Computed values

## ZrPt₂Ag intermetallic in I4/mmm
LAK results
formation energy: -0.76 eV per atom

## MgCoGe (magnesium cobalt germanide) in P4/nmm, -0.75% biaxial strain in the (001) plane
optPBE-vdW results
lowest optical phonon at the zone centre (negative if imaginary): 137.5 cm⁻¹

## TaNbSi₂C₄ in P3m1
HSE12s results
elastic constant C33: 426.7 GPa
elastic constant C44: 64.00 GPa
Poisson's ratio (Hill average): 0.290
longitudinal speed of sound in a polycrystal: 7.464 km/s
transverse speed of sound in a polycrystal: 4.062 km/s
elastic Debye temperature: 586.9 K

## K₂Na₂SiO₄ in C2/m
HSE06 results
theoretical band gap: 1.95 eV

## MgCdAs4 in F222
r²SCAN results
density: 4.870 g/cm³
mean distance to the nearest neighbour: 2.528 Å
mean distance from Cd to its 4 nearest neighbours: 2.716 Å
mean distance from Mg to its 4 nearest neighbours: 2.676 Å

## La₃YO₈ (lanthanum yttrium oxide) in Cm
vdW-DF-cx results
remark: doubtful: it includes the strain energy of another functional's geometry
formation energy: -3.08 eV per atom

## SnMo3Se8 in R-3
GGA-PBEsol results
theoretical band gap: 0.00 eV

## Ti2Au3 in C2/m
r²SCAN results
density of states within about 0.2 eV of the Fermi level: 0.733 states/eV per atom
spin polarisation near the Fermi level: 18.44 %
largest spin moment on one atom: 0.964 μB

## RbCdIrIBr₃Cl₂ in P1
GGA-PBEsol results
volume: 33.0 Å³ per atom

## MoMn₂Pt intermetallic in P4/mmm, on the lattice of CrMn2Pt
r²SCAN results
remark: doubtful: a control may not isolate what it is meant to, or may not be quite as described
lowest optical phonon at the zone centre (negative if imaginary): 89.64 cm⁻¹

## Zn₃HgS₂Se₂ in C2
MACE-MPA-0 (machine-learned potential) results
shear modulus (Hill average): 23.90 GPa
Young's modulus (Hill average): 62.95 GPa
highest zone-centre vibration of the computed cell: 276.6 cm⁻¹
energy of mixing from Hg2SSe and Zn2SSe in the I-42d structure: 11.14 meV/atom
Poisson's ratio (Hill average): 0.317
longitudinal speed of sound in a polycrystal: 4.036 km/s

## hexagonal-diamond Ge in P6₃/mmc, -1% uniaxial strain along [1-100]
LDA results
remark: without LO-TO splitting
highest zone-center phonon: 301 cm⁻¹
measured: unstrained Ge (4-layer polytype, P63/mmc): highest zone-centre phonon 299 cm⁻¹ (powder, Raman)

## BaPtSn₂ intermetallic in R3̄m
GAM results
volume: 30.1 Å³ per atom

## RbNaAl₂Si₂ (rubidium sodium aluminum silicide) in P4mm
HSE06 results
remark: doubtful: it includes the strain energy of another functional's geometry
formation energy: -0.08 eV per atom

## Rb₄Li₂BiSb (rubidium lithium bismuth antimonide) in Amm2
LDA results
electron effective mass: 0.13 electron masses

## Nb₂Ti₃Ir intermetallic in R3̄m
GGA-PBEsol results
formation energy: -0.33 eV per atom